Cu2ZnF6 (space group Pnnm) was studied in r2SCAN+U, where its volume equals 11.9 Å³ per atom.
Within r2SCAN+rVV10, SrPb2GeTe4 (space group P2/m) is found to have a volume of 33.1 Å³ per atom.
Ca4SbTe2I (space group I4/mmm) was studied in r2SCAN+rVV10, where its volume equals 32.5 Å³ per atom.
La2RhAg (space group P21/m) was studied in DFT (r2SCAN), where its volume equals 26.6 Å³ per atom.
Within DFT (r2SCAN), SrIr2B2 (space group Fddd) is found to have a volume of 15.3 Å³ per atom. Experiment gives it a volume of 15.19 Å³/atom (diffraction).
K2BiF5 (potassium pentafluorobismuthate(III)) (space group Pnma) was studied in DFT (r2SCAN), where its volume equals 17.4 Å³ per atom.
Within DFT (r2SCAN), YBSe3 (space group P21/c) is found to have a volume of 22.4 Å³ per atom.
TiNb14Al (space group P4/mmm) was studied in DFT (r2SCAN), where its volume equals 17.9 Å³ per atom.
Within DFT (r2SCAN), Hf6InN (space group R-3) is found to have a volume of 19.6 Å³ per atom.
CaAg2Zn (space group Pnma) was studied in DFT (r2SCAN), where its volume equals 20.4 Å³ per atom.
Within r2SCAN+rVV10, ThReBr (space group P-3m1) is found to have a volume of 28.2 Å³ per atom.
Within DFT (r2SCAN), Ca3MgPt3 (space group Cmcm) is found to have a volume of 22.4 Å³ per atom.
Within DFT (r2SCAN), V3CrIr4 (space group Cmmm) is found to have a volume of 13.7 Å³ per atom.
Within DFT (r2SCAN), CaRh2Al2 (space group P4/nmm) is found to have a volume of 18.0 Å³ per atom.
MnSn3Se4 (space group Cmmm) was studied in r2SCAN+rVV10, where its volume equals 25.1 Å³ per atom.
NdRh2Ge2 (space group I4/mmm) was studied in DFT (r2SCAN), where its volume equals 18.1 Å³ per atom. As measured, NdRh2Ge2 (I4/mmm) has a volume of 17.87 Å³/atom (diffraction).